First-principles data

Al$_{4}$CaAs$_{4}$S (Amm2) | r2SCAN meta-GGA | atomic volume: 23.0 A^3/atom
Ti$_{3}$Al$_{2}$O$_{5}$ (P$\bar{3}$), no spin | r2SCAN+U | atomic volume: 10.7 A^3/atom
RhGaF$_{6}$ (R$\bar{3}$) | r2SCAN meta-GGA | atomic volume: 11.6 A^3/atom
Mn$_{3}$GeC (Cmcm) | r2SCAN meta-GGA | atomic volume: 11.8 A^3/atom [experiment: Mn3GeC (I4/mcm): volume = 11.68 Å³/atom (diffraction)]
Th$_{5}$ErSm$_{2}$La$_{3}$O$_{17}$ (R3m) | r2SCAN0 | atomic volume: 15.8 A^3/atom
PdNi$_{2}$Co$_{15}$ (P$\bar{6}$2m) | r2SCAN meta-GGA | atomic volume: 10.9 A^3/atom
Cs₂ZnMn₂TeF₆ (C222₁, #20) | r2SCAN meta-GGA | atomic volume: 18.4 A^3/atom
NaRbS$_{2}$ (P$\bar{6}$2m) | r2SCAN+rVV10 | atomic volume: 28.6 A^3/atom
LuRbGeTeO$_{7}$ (Ima2) | DFT (PBEsol) | atomic volume: 12.4 A^3/atom
InCu$_{6}$P$_{3}$ (Pmm2) | r2SCAN+rVV10 | atomic volume: 15.2 A^3/atom
Ru3Pt3Ga (P1) | r2SCAN meta-GGA | atomic volume: 14.6 A^3/atom
GeW$_{2}$O$_{7}$ (P$\bar{1}$) | r2SCAN+U+rVV10 | atomic volume: 10.7 A^3/atom
Ni2Bi (Pmma) | r2SCAN+rVV10 | atomic volume: 19.2 A^3/atom
Ga$_{2}$Ge (P4/mmm) | r2SCAN meta-GGA | atomic volume: 19.1 A^3/atom
Pb$_{5}$O$_{4}$ (Pmmn) | r2SCAN+rVV10 | atomic volume: 21.2 A^3/atom
Be$_{2}$Cu$_{3}$O$_{5}$ (C2) | r2SCAN+U | atomic volume: 9.1 A^3/atom
Rh$_{2}$Y$_{3}$Ge (Cmcm) | r2SCAN meta-GGA | atomic volume: 21.8 A^3/atom
Al2BN3 (C2) | r2SCAN meta-GGA | atomic volume: 8.9 A^3/atom
AuCuAgNaS$_{2}$ (P4/nmm) | r2SCAN meta-GGA | atomic volume: 19.0 A^3/atom
WMg$_{2}$H$_{8}$ (I$\bar{4}$2m) | r2SCANh | atomic volume: 8.6 A^3/atom
W$_{4}$YB (C2/m) | r2SCAN meta-GGA | atomic volume: 16.9 A^3/atom
Ti$_{2}$HfN$_{4}$ (C2/c) | r2SCAN meta-GGA | atomic volume: 11.5 A^3/atom
zircon-type ScAsO$_{4}$ (I4$_{1}$/amd) | r2SCAN meta-GGA | atomic volume: 11.5 A^3/atom
Al$_{2}$GeSiTe$_{6}$ (P1) | r2SCAN+rVV10 | atomic volume: 33.9 A^3/atom